optB88-vdW predicts that beta-Sn (No. 141) has a near-Fermi-level density of states (DOS, window half-width ≈ 0.2 eV) of 0.477 states/eV per atom and an average electron speed at the Fermi level of 12.65 10⁵ m/s.

PBE+U gives Cr2MnSbO6 (No. 146) an enthalpy of formation of -2.1 eV per atom.

PBE+D3(BJ) predicts that Te-I (+1.5% equibiaxial strain in (11-20), other strain components zero) (remark: without LO-TO splitting) has a maximum zone-center phonon frequency (no LO-TO splitting) of 124 cm-1. Experiment gives unstrained Te (P3221) a highest zone-centre phonon of 141 cm⁻¹ (Raman at room temperature).

HSE06@PBE predicts that ZnSiN2 (No. 160) (-2% (0001) biaxial strain) has a calculated minimum direct energy gap of 2.193 eV.

EAM (force field) gives Pd2AgCu intermetallic (No. 225) a lowest zone-center optical phonon frequency (negative if imaginary) of 138.6 cm-1.

r²SCAN+D3(BJ) predicts that copper fluoride (CuF2) (No. 61) (uniaxial strain ∥ [100]: -0.5%) has a net magnetization of 0.0 μ_B/atom.

PBEsol gives cesium nickel chloride (CsNiCl3) (No. 194) an average volume per atom of 25 A^3/atom. When it is measured, the volume is 25.93 Å³/atom (100 K, diffraction).

PBE predicts that Ba2RuNbO6 (P4/mmm) has an enthalpy of formation of -2.4 eV per atom.

PBE predicts that an isolated sheet of zirconium sulfide (ZrS2) (+1.5% uniaxial strain along the shortest lattice vector, other dimensions fixed) has a calculated energy gap of 1.2 eV.

revPBE gives yttrium scandium gallium nitride (Y2Sc5GaN8) (No. 123) (-2% (001) biaxial strain) (remark: doubtful: the gap is so narrow that the bands may be crossed or inverted) a calculated minimum direct energy gap of 0.111 eV.

bond-order (force field) gives Cd3Se2Te (No. 36) an average volume per atom of 30 A^3/atom.

LDA predicts that hafnium vanadium oxide (HfVO4) (No. 119) (initialized in the I-4m2 phase) has a net magnetization of 0.2 μ_B/atom.